[r2SCAN] beta-Be(OH)2: calculated bandgap energy = 6.21 eV
[HSE06] β-BiI: calculated bandgap energy = 1.26 eV [observed: band gap = 0.09 eV (ARPES)]
[HSE06] AuSiP (space group No. 160): calculated bandgap energy = 1.38 eV
[PBE] Li4SrBi2 (space group No. 166): calculated bandgap energy = 0.51 eV
[r2SCAN+U] NiBO3 (space group No. 148): calculated bandgap energy = 0.50 eV
[HSE06] NbIBr3 (space group P-1): calculated bandgap energy = 1.39 eV
[PBE0] BiSbF6 (space group No. 8): calculated bandgap energy = 6.74 eV
[r2SCAN] MnAl3 (space group No. 221): calculated bandgap energy = 0.00 eV [observed: MnAl3 (phase not stated): band gap = 0 eV (metallic, no gap)]